half-Heusler TiPtSn, neutral vacant Pt site (VPt), 24-atom host supercell; r²SCAN; theoretical widest gap near the Fermi level 0.582 eV; theoretical gap between filled and empty levels 0.582 eV
trigonal HfSSe in P-3m1, no. 164, neutral vacant Se site (VSe), 24-atom host supercell; DFT-LDA; theoretical widest gap near the Fermi level 0.221 eV; theoretical gap between filled and empty levels 0.000 eV
cubic Na3CaYSe4 in P-43m, no. 215, neutral antisite Ca on the Y sublattice (CaY), 36-atom host supercell; r²SCAN; theoretical widest gap near the Fermi level 3.082 eV; theoretical gap between filled and empty levels 0.000 eV
hexagonal boron nitride in P-6m2, no. 187; DFT-LDA; theoretical widest gap near the Fermi level 4.222 eV; theoretical gap between filled and empty levels 4.222 eV [experiment: optical gap = 6.04 eV (deep-UV cryogenic micro-photoluminescence of the exciton)]